Simulation summary

| Formula | Space group | Case | lab value | Functional | Maximum local spin moment [μ_B] |
|---|---|---|---|---|---|
| BiCrO3 | R32 | -1% strain applied along the [0001] axis | unstrained BiCrO3 (monoclinic distorted perovskite, C2/c): ordered moment = 2.55 μB (powder, for Cr, neutron diffraction) | DFT-PBE | 3.029 |
| Ba2Sr2Mn2O7 | P21/c | - | - | DFT-r2SCAN | 3.630 |